Computed values

Crystal & Symmetry & System & Method & Remark & Result & lab value \\
\hline
MgAgAs-type ErPtSb & - & - & HSE06 & 4f levels left out & calculated band gap 0.67 eV & - \\
cubic potassium hexaiodorhenate & Fm-3m & - & PBE & - & volume 42.1 Å³ per atom & K2ReI6 (Pc): volume 38.75 Å³/atom (295 K, diffraction) \\
K3HoO3 & C2/m & - & r²SCAN & 4f moments left out & net moment 0.00 μB per atom & - \\
Ti2Ga3 & P4/m & - & the RPA on formation and cohesion (on PBEsol's orbitals) & from hcp Ti & formation energy by the RPA -0.50 eV per atom & - \\
orthorhombic VCoP & Pnma & treated as non-magnetic & PBE & - & energy of formation -0.85 eV per atom & - \\
antiperovskite Sc₃InC & - & - & PBE & - & volume 18.9 Å³ per atom & - \\
tetragonal Li₂AgF₆ & P4₂/mnm & - & r²SCAN & - & density 3.89 g/cm³; energy above competing phases -8 meV/atom; cohesive energy 3.23 eV/atom & - \\
monoclinic BaSb & C2/m & - & r2SCAN+rVV10 & - & calculated band gap 0.00 eV & - \\
Mn2F5 & C2/m & - & r2SCAN+U fit to orders, Monte Carlo & - & Néel temperature by the fit to orders 262 K & Mn2F5 (phase not stated): Néel temperature 54 K (magnetic measurements) \\
monoclinic Si₃O₅(OH)₂ & C2 & - & r2SCAN+rVV10 & - & density 2.37 g/cm³; energy above competing phases 24 meV/atom; cohesive energy 5.79 eV/atom & Si3O5(OH)2 (silhydrite): density 2.141 g/cm³ \\
NpPt15Al4 & P4/mmm & - & PBEsol & - & density 18.02 g/cm³; states at Fermi level 1.05 per eV per atom & - \\
orthorhombic KNbWO₆ & Ima2 & - & r²SCAN & - & energy of formation -2.60 eV per atom & - \\